DFT (PBEsol) gives Al5C3N in P6_3/mmc (+2% strain applied along the [0001] axis) (remark: without LO-TO splitting) a highest optical phonon frequency at Γ of 797 cm^-1. Experiment gives unstrained Al5C3N (P63mc) a highest zone-centre phonon of 855 cm⁻¹ (powder, Raman backscattering).

PET-OMAD-S (machine-learned potential) predicts that ordered Hf0.5Ti0.5N in P-6m2 (remark: without LO-TO splitting) has a highest optical phonon frequency at Γ of 680 cm^-1.